Computed values

CaPd2As2 (I4/mmm); r²SCAN; formation energy -0.8 eV/atom
YLuSc8Ga2N12 (C2/m); r²SCAN; formation energy -1.7 eV/atom
Sr3Pt2O7 (strontium platinum oxide) (C2/m); MACE-MPA-0 (machine-learned potential); formation energy -1.8 eV/atom
ScHfC2 (scandium hafnium carbide) (R-3m); GGA-PBEsol; formation energy -0.7 eV/atom
L21 MoCo2Ge; GGA-PBE (remark: doubtful); formation energy 0.1 eV/atom
AgIn4 intermetallic (Ccce); MACE-MPA-0 (machine-learned potential); formation energy 0.0 eV/atom
CsLaTi2Se6 (cesium lanthanum titanium selenide) (P-6m2); GGA-PBE (remark: doubtful: it includes the strain energy of another functional's geometry); formation energy -1.3 eV/atom
Na6CTe (P-6m2); optB88-vdW; formation energy 0.1 eV/atom
FeNbO4 (iron niobium oxide) (Cmmm); r²SCAN (remark: not the ground state; doubtful: it includes the strain energy of another functional's geometry); formation energy -2.4 eV/atom
CsCl-type RuTi; r²SCAN; formation energy -0.8 eV/atom [experimental value: formation enthalpy -154 kJ/mol (calorimetry)]
Hf3W3Al2C4 (hafnium tungsten aluminum carbide) (P3m1); SevenNet-l3i5 (machine-learned potential); formation energy -0.3 eV/atom
Li2TiTeO6 (R3); revTPSS; formation energy -2.0 eV/atom
In2GaAlN4 (indium gallium aluminum nitride) (Cm); GGA-PBE; formation energy -0.3 eV/atom
half-Heusler MgCuSn; PW91; formation energy -0.2 eV/atom
NiCoIn intermetallic (P6_3/mmc); WC (remark: doubtful: it includes the strain energy of another functional's geometry); formation energy 0.2 eV/atom
PtPdSn2 intermetallic (P-3m1); optB86b-vdW; formation energy -0.6 eV/atom
BVSi2 (R3m); MACE-MPA-0 (machine-learned potential); formation energy 0.0 eV/atom
Sn2GeSi (P3m1); GGA-PBEsol; formation energy 0.1 eV/atom
Ge6S3SeTe2 (C2/m); DFT-LDA; formation energy -0.2 eV/atom
ReNiPt4Ga2 (R-3m); GGA-PBEsol; formation energy -0.1 eV/atom
Lu2Si2O7 (C2/m); AM05 (remark: doubtful: it includes the strain energy of another functional's geometry); formation energy -3.3 eV/atom
Ta3MoSe8, sheet; DFT-LDA; formation energy -0.7 eV/atom
Mg6GeZnSe8 (C2/m); DFT-LDA; formation energy -1.0 eV/atom
AuTlO2 (gold thallium oxide) (P6_3/mmc); GGA-PBE (remark: doubtful); formation energy -0.4 eV/atom
AlCu (P-6m2); BLYP; formation energy -0.1 eV/atom [experimental value: AlCu (C2/m): formation enthalpy -9.8 kcal/mol (298 K)]
Sr2PdHgO4 (strontium palladium mercury oxide) (P4/mmm); GGA-PBEsol; formation energy -1.6 eV/atom
HfSi2Ge3 (P3m1); GGA-PBEsol; formation energy 0.2 eV/atom
Mg3ZnO4 (magnesium zinc oxide) (C2/m), ordered, space group C2/m, 46% unlike pairs; GGA-PBE; formation energy -2.4 eV/atom
Ba3Sn2Te7 (barium tin telluride) (I4/mmm); PET-MAD-S 1.6 (machine-learned potential); formation energy -1.0 eV/atom
IrPt (Pm-3m); r²SCAN; formation energy 0.4 eV/atom
PbGeO2 (Cmc21); r²SCAN (remark: doubtful: it includes the strain energy of another functional's geometry); formation energy -1.1 eV/atom
1T-TiSe2 (P-3m1); MACE-MPA-0 (machine-learned potential) (remark: doubtful: it includes the strain energy of another functional's geometry); formation energy -1.1 eV/atom